Calculated properties

formula  symmetry  functional  remark  result  lab value
orthorhombic Re2LaKO6  Pmma  DFT-r2SCAN  -  ρ 8.57 g/cc; cohesive energy of the solid 5.90 eV/atom  -
orthorhombic MgAcCsPoTe2  Cmcm  DFT-r2SCAN  -  ρ 5.25 g/cc; decomposition energy ΔEd (compound minus competing phases) 10 meV per atom; cohesive energy of the solid 3.57 eV/atom  -
Tl4GeTe4  P-421c  r²SCAN+rVV10  -  ρ 7.01 g/cc; decomposition energy ΔEd (compound minus competing phases) 57 meV per atom; cohesive energy of the solid 2.84 eV/atom  -
rhombohedral Bi2Ra5O9Cl2  R-3m  DFT-HSE06  -  computed VBM–CBM gap 1.71 eV  -
triclinic NbMnF6  P-1  DFT-r2SCAN  -  V/N 14.7 Å³/atom  NbMnF6 (R-3): volume = 15.07 Å³/atom (4 K, diffraction)
rhombohedral TiNiF6  R-3  r²SCAN+rVV10  -  ρ 3.86 g/cc; decomposition energy ΔEd (compound minus competing phases) -47 meV per atom; cohesive energy of the solid 5.07 eV/atom  -
tetragonal CrMnK2O4  I-4  DFT-r2SCAN  -  V/N 15.7 Å³/atom  -
hexagonal CoCsCl3  P6_3/mmc  DFT-PBE  -  V/N 28.2 Å³/atom  volume = 27.09 Å³/atom (diffraction)
VO(OH)2  C2/c  r²SCAN+U+rVV10  the magnetic order is undecided  maximum local magnetic moment 0.74 μB; magnetization 0.23 T; lowest energy among non-FM spin configurations, referenced to FM 0.0 meV per magnetic atom  -
Na2CaSnS4  I-42m  DFT-HSE06  -  computed VBM–CBM gap 3.21 eV  -
cubic NiMnP  F-43m  DFT-r2SCAN  -  maximum local magnetic moment 3.62 μB; magnetization 1.16 T; absolute spin polarisation at the Fermi level 100 %; lowest energy among non-FM spin configurations, referenced to FM 140 meV per magnetic atom  -
tetragonal Ni4NaP2  P4_2/mnm  r²SCAN+rVV10  -  V/N 12.1 Å³/atom  -